{"formula": "LuBiAl2O6", "sg": "R3, no. 146", "case": "biaxial ε_∥ = +1.2%, (0001) plane", "xc": "PBE", "V/N [Å3/atom]": 11.1}
{"formula": "CdZn2Te3", "sg": "P3m1, no. 156", "xc": "PET-OMAD-S (machine-learned potential)", "V/N [Å3/atom]": 30.0}
{"formula": "Ti3InN4", "sg": "Pm-3m", "xc": "PET-OMAD-S (machine-learned potential)", "V/N [Å3/atom]": 10.2}
{"formula": "Ge2BiIn3Se8", "sg": "C222, no. 21", "xc": "LDA", "V/N [Å3/atom]": 24.9}
{"formula": "bismuth monotelluride", "sg": "P-3m1, no. 164", "case": "biaxial ε_∥ = -1%, (0001) plane", "xc": "PBE+D3(BJ)", "V/N [Å3/atom]": 33.2, "measured": "unstrained BiTe (P-3m1): volume = 33.94 Å³/atom (diffraction)"}
{"formula": "CaY", "sg": "Pm-3m, no. 221", "case": "-2% uniaxial strain parallel to [110]", "xc": "PBE", "V/N [Å3/atom]": 35.5}
{"formula": "manganese phosphide", "sg": "P63/mmc, no. 194", "xc": "SevenNet-0 (machine-learned potential)", "V/N [Å3/atom]": 13.3, "measured": "MnP (Pnma): volume = 12.34 Å³/atom (diffraction)"}
{"formula": "Co", "sg": "Fm-3m", "case": "-0.5% biaxial strain in the (110) plane", "xc": "MACE-MPA-0 (machine-learned potential)", "V/N [Å3/atom]": 10.8, "measured": "unstrained Co (Fm-3m): volume = 11.13 Å³/atom (diffraction)"}